When hexagonal KWO3F [P-6] is calculated with r2SCAN, the energy relative to competing phases is -10 meV/atom.
When Zn2GeO4 (R-3) is measured, the band gap is 4.68 eV. When Zn2GeO4 (hexagonal, R-3) is measured, the density is 4.82 g/cm³. We ran HSEsol on Zn2GeO4 [I-42d] and found that its theoretical E_g (direct) is 3.87 eV, its crystal density is 5.36 g/cm^3 and its energy relative to competing phases is 25 meV/atom.
When BiAlI4Br2 [P-1] is calculated with r2SCAN+rVV10, the average volume per atom is 40.2 A^3/atom.
Measurements on VF3 (R-3c) find a volume of 12.95 Å³/atom (diffraction). We ran r2SCAN+U on rhombohedral VF3 (vanadium(III) fluoride) [R-3c] and found that its average volume per atom is 12.6 A^3/atom.
When triclinic Cu2Nb4O11 [P1] is calculated with HSE06, the theoretical band gap is 1.82 eV.
We ran HSE06+D3 on Tl2WOS3 [Pnma] and found that its theoretical E_g (direct) is 3.13 eV, its theoretical E_g (with SOC) is 3.04 eV, its crystal density is 5.74 g/cm^3 and its energy relative to competing phases is 65 meV/atom.
When the tetragonal UZr3C4(100) surface [I4/mmm] is calculated with r2SCAN (remark: on (100), N next to Zr, H to C), the r2SCAN energy of NH3 fragments coadsorbed on neighboring sites is -0.73 eV.
When GaTiV2N2 [P63/mmc] is calculated with r2SCAN, the average volume per atom is 11.1 A^3/atom.
We ran r2SCAN on the rhombohedral Ti3Cr2Tc2(10-14) surface [R-3m] and found that its work function φ is 4.09 eV.
We ran r2SCAN on monoclinic NaHf5Ti2Si7Te7 [C2/m] and found that its average volume per atom is 24.1 A^3/atom.
When CuInSe2 [Pbam] is calculated with r2SCAN+rVV10, the surface energy weighted by Wulff facet area fractions is 0.41 J/m2, the fractional area of the dominant set of symmetry-equivalent faces on the Wulff polyhedron is 47 %, the flatness of the equilibrium crystal habit is 2, the elongation of the crystal's equilibrium form is 1.02, the Wulff shape sphericity Ψ is 0.84 and the formation energy E_f of 5 nm NPs is -0.413 eV atom⁻¹.
We ran HSE06 on H2SiCO [I212121] and found that its theoretical E_g (direct) is 6.88 eV.
When the tetragonal Mn2RuCu(001) surface [P4/mmm] (slab: large) is calculated with RPBE, the DFT-RPBE adsorption energy E_ads of H is -0.36 eV, the DFT-RPBE adsorption energy E_ads of N is -0.51 eV and the ΔE_H* − ΔE_N* (RPBE) is 0.14 eV.
When rhombohedral TaNb2AuC2S [R3m] is calculated with r2SCAN, the formation energy per atom is -0.65 eV atom⁻¹.
When the hexagonal NdAl3C3(10-10) surface [P63/mmc] is calculated with r2SCAN, the γ_surf is 1.55 J/m2.
We ran r2SCAN+rVV10 on monoclinic HgNb7S16 [P2/c] and found that its average volume per atom is 19.9 A^3/atom.